Calculated properties

| Formula | Space group | System | expt. | Functional | Remark | Result |
|---|---|---|---|---|---|---|
| PbZnTe2 | R-3m | - | - | WC | doubtful: it includes the strain energy of another functional's geometry | ΔH$_f$ -0.22 eV/atom |
| orthorhombic Ta$_2$O$_5$ | Pmmn, no. 59 | under biaxial strain of -1% in the (100) plane | unstrained Ta2O5 (Pmmm): volume 12.73 Å³/atom (diffraction) | CHGNet 0.3.0+D3(BJ) (machine-learned potential) | - | mean atomic volume 13.9 Å³/atom |
| tetragonal CsGeI$_2$Br | P4/mmm, no. 123 | - | - | r2SCAN | - | mean atomic volume 39.7 Å³/atom |
| WSTe | - | two-dimensional (2D) nanosheet | - | PET-OMat-S (machine-learned potential) | - | average in-plane Young's modulus of the sheet 102.9 N/m |